Simulation summary

DFT-PBEsol run on TaN2F4 (#2), on the lattice of VN2F4 finished: density of electronic states g(E) within roughly 0.2 eV on either side of the Fermi level = 0.066 states/eV per atom
DFT-HSE06 run on antiperovskite Mn3PtN (Pm-3m) (remark: not the ground state) finished: net magnetization = 2.4 μ_B/atom
PBEsol+U run on ordered CuIn0.5Al0.5O2 (#12) finished: volume per atom = 12 A^3/atom
DFT-PBEsol run on Sc2Mn2Ni3Ru (Fmmm) finished: volume per atom = 14 A^3/atom
LDA (VWN) run on WRuAl2 (I4/mmm), on the lattice of WRuNi2 finished: density of electronic states g(E) within roughly 0.2 eV on either side of the Fermi level = 0.590 states/eV per atom, mean Fermi velocity ⟨vF⟩ = 6.168 10⁵ m/s
DFT-r2SCAN run on AuCd (P4/mmm) finished: ρ = 13.63 g/cc, avg. NN distance rNN = 2.905 angstrom, unit-cell edge length a = 3.409 angstrom, lattice parameter c = 3.243 angstrom, avg. NN distance at the Au site (12 neighbors) = 3.045 angstrom [experiment: AuCd (trigonal, P31m): density = 14.02 g/cm³ (298 K, X-ray density, X-ray diffraction)]
B1WC run on HgAg2GeTe4 (#82) finished: theoretical Eg^dir = 0.507 eV
DFT (LDA) run on ordered HgS0.2Se0.2Te0.6 (#160) finished: volume per atom = 31 A^3/atom
WC run on ordered Zr0.5Ti0.5WSi (#99) finished: density of electronic states g(E) within roughly 0.2 eV on either side of the Fermi level = 0.648 states/eV per atom
optPBE-vdW run on Cs2NaZnF6 (Fm-3m), at 4 GPa (remark: without LO-TO splitting) finished: highest Γ-point phonon frequency = 394 cm^-1
DFT-PBEsol run on Rh6Sm2BC (#225) finished: density of electronic states g(E) within roughly 0.4 eV on either side of the Fermi level = 1.846 states/eV per atom, spin polarization near EF = 76.65 %, largest on-site spin moment = 5.182 Bohr magnetons, formation energy referenced to the Pm-3m phases of SmRh3C and SmRh3B = -9.703 meV/atom
r2SCAN+rVV10 run on 1T-SnSe2 (#164) finished: volume per atom = 26 A^3/atom [experiment: volume = 25.73 Å³/atom (diffraction)]
DFT-PBEsol run on Ga2Sc2La (#139) finished: volume per atom = 23 A^3/atom
DFT-PBEsol run on CaNa2GeCl6 (#146) finished: volume per atom = 25 A^3/atom
DFT-HSE06 run on TiOs2Si (Fm-3m) (remark: doubtful) finished: theoretical Eg^dir = 1.334 eV
DFT-r2SCAN run on Al4NP2As (Cm) (remark: without LO-TO splitting) finished: highest Γ-point phonon frequency = 638 cm^-1